First-principles data

In experiments on unstrained SZn (F-43m), the highest zone-centre phonon is 277 cm⁻¹ (Raman scattering at room temperature). When hexagonal SZn ([11̄00] axis strained uniaxially by +0.75%) is calculated with PBEsol (remark: without LO-TO splitting), the highest-frequency Γ mode without LO–TO splitting is 336 cm-1.